Computed values

DFT-PBEsol run on ScInAlAs3 in #156, C-on-As substitution (next to 3 In and 3 Sc), 16.7% C substitution finished: lattice parameter a = 3.683 angstrom, cell parameter along the c axis = 9.500 angstrom, average distance from the dopant site to its 6 nearest neighbors = 2.398 angstrom, per-atom volume change ΔV/V_0 = -8.208 %
DFT-r2SCAN run on ferroelectric LN finished: lattice parameter a = 5.137 angstrom, cell parameter along the c axis = 13.89 angstrom, ρ_calc = 4.641 g/cm3, mean nearest-neighbour distance = 1.913 angstrom, average distance from Nb to its 6 nearest neighbors = 2.007 angstrom; vs experiment: a = 5.153, c = 13.871 Å (rhombohedral ferroelectric, hexagonal setting, powder X-ray diffraction), density 4.65 g/cm³ (congruent composition)
DFT-PBE run on TiSi5C6 in #156, In-on-Ti substitution, substitution level 1/4 finished: lattice parameter a = 3.131 angstrom, cell parameter along the c axis = 15.70 angstrom, average distance from the dopant site to its 4 nearest neighbors = 2.172 angstrom, per-atom volume change ΔV/V_0 = 0.951 %
DFT-r2SCAN run on zinc germanium nitride (ZnGeN2) in #156, Sb-on-Ge substitution, substitution level 1/9 finished: lattice parameter a = 3.214 angstrom, cell parameter along the c axis = 5.294 angstrom, average distance from the dopant site to its 4 nearest neighbors = 2.134 angstrom, per-atom volume change ΔV/V_0 = 2.615 %
DFT-PBEsol run on Ti2CN in #123, B-on-C substitution, substitution level 1/8 finished: lattice parameter a = 3.012 angstrom, cell parameter along the c axis = 4.251 angstrom, average distance from the dopant site to its 6 nearest neighbors = 2.157 angstrom, per-atom volume change ΔV/V_0 = 0.651 %
DFT-PBEsol run on Cu3Au-type Cu3Pt finished: lattice parameter a = 3.669 angstrom; vs experiment: a = 3.68 Å (cP4)
DFT-PBEsol run on Ba2TiSnO6 in #38 finished: lattice parameter a = 8.036 angstrom, b lattice parameter = 5.768 angstrom, cell parameter along the c axis = 5.792 angstrom
r2SCAN+rVV10 run on W2Mo2Te5SSe2 in #8, As-on-Te substitution (site 4 of 5), substitution level 1/10 finished: lattice parameter a = 27.95 angstrom, b lattice parameter = 3.431 angstrom, cell parameter along the c axis = 5.924 angstrom, average distance from the dopant site to its 3 nearest neighbors = 2.533 angstrom, per-atom volume change ΔV/V_0 = -1.414 %
DFT-PBE run on Li2MgAg4Cd in #166 finished: lattice parameter a = 4.642 angstrom, cell parameter along the c axis = 22.75 angstrom
DFT-PBEsol run on HfWO5 in Pm, N substituting for O (site 2 of 5), 10% N finished: lattice parameter a = 3.842 angstrom, b lattice parameter = 3.803 angstrom, cell parameter along the c axis = 6.532 angstrom, average distance from the dopant site to its 2 nearest neighbors = 2.064 angstrom, per-atom volume change ΔV/V_0 = -0.808 %
DFT (LDA) run on aluminium niobate (AlNbO4) in #65, F-on-O substitution (next to 1 Al and 2 Nb), substitution level 1/16 finished: lattice parameter a = 6.324 angstrom, b lattice parameter = 6.540 angstrom, cell parameter along the c axis = 2.945 angstrom, average distance from the dopant site to its 3 nearest neighbors = 2.119 angstrom, per-atom volume change ΔV/V_0 = 0.636 %
DFT (LDA) run on SnSi4C5 in #8 finished: lattice parameter a = 5.477 angstrom, b lattice parameter = 3.163 angstrom, cell parameter along the c axis = 13.11 angstrom, ρ_calc = 4.299 g/cm3, mean nearest-neighbour distance = 1.890 angstrom, average distance from Sn to its 4 nearest neighbors = 2.076 angstrom
DFT-PBEsol run on GaAlS3 in #2 finished: lattice parameter a = 3.629 angstrom, b lattice parameter = 6.985 angstrom, cell parameter along the c axis = 7.951 angstrom
PBE+D3(BJ) run on In2SeS in #160, As-on-S substitution (site 2 of 2), substitution level 1/8 finished: lattice parameter a = 3.993 angstrom, cell parameter along the c axis = 48.28 angstrom, average distance from the dopant site to its 3 nearest neighbors = 2.605 angstrom, per-atom volume change ΔV/V_0 = 0.167 %
DFT-r2SCAN run on NiFeSb in #160, Ag-on-Ni substitution, substitution level 1/8 finished: lattice parameter a = 4.112 angstrom, cell parameter along the c axis = 10.44 angstrom, average distance from the dopant site to its 8 nearest neighbors = 2.684 angstrom, per-atom volume change ΔV/V_0 = 3.110 %
rev-vdW-DF2 run on WTaSe3Te in #156, Ga-on-W substitution, substitution level 1/4 finished: lattice parameter a = 3.485 angstrom, cell parameter along the c axis = 13.16 angstrom, average distance from the dopant site to its 6 nearest neighbors = 2.757 angstrom, per-atom volume change ΔV/V_0 = 2.765 %
DFT-PBEsol run on InGa4AlN6 in #8 finished: lattice parameter a = 11.90 angstrom, b lattice parameter = 3.221 angstrom, cell parameter along the c axis = 7.688 angstrom
DFT-PBEsol run on Pd2AgSn2 in #156 finished: lattice parameter a = 4.434 angstrom, cell parameter along the c axis = 5.602 angstrom
DFT-PBE run on HfNbCN in #123 finished: lattice parameter a = 3.180 angstrom, cell parameter along the c axis = 4.551 angstrom
DFT-PBEsol run on MgZnGe2O6 in R3, Au substituting for Zn, 1 in 4 finished: lattice parameter a = 4.996 angstrom, cell parameter along the c axis = 13.99 angstrom, average distance from the dopant site to its 3 nearest neighbors = 2.154 angstrom, per-atom volume change ΔV/V_0 = 2.222 %
DFT-PBEsol run on NbWS2Se2, sheet finished: lattice parameter a = 3.297 angstrom, b lattice parameter = 5.721 angstrom, vertical distance between the top and bottom atoms = 3.239 angstrom
DFT-PBEsol run on SnGe3Te4 in #8 finished: lattice parameter a = 7.442 angstrom, b lattice parameter = 4.220 angstrom, cell parameter along the c axis = 14.12 angstrom, ρ_calc = 6.456 g/cm3, mean nearest-neighbour distance = 2.862 angstrom, cell angle beta (conventional cell) = 100.8 deg
DFT-PBE run on GeSb2Se2Te2 in F222 finished: lattice parameter a = 8.362 angstrom, b lattice parameter = 8.351 angstrom, cell parameter along the c axis = 12.05 angstrom, ρ_calc = 5.758 g/cm3, mean nearest-neighbour distance = 2.927 angstrom, average distance from Sb to its 6 nearest neighbors = 2.961 angstrom
DFT-PBEsol run on Al2AsP in #115, Sn-on-P substitution, substitution level 1/8 finished: lattice parameter a = 3.977 angstrom, cell parameter along the c axis = 5.606 angstrom, average distance from the dopant site to its 4 nearest neighbors = 2.602 angstrom, per-atom volume change ΔV/V_0 = 2.377 %